1. 1T-TiSe2 in P-3m1: mTASK theoretical band gap in mTASK 0.00 eV [experimental value: band gap = 0.07 eV]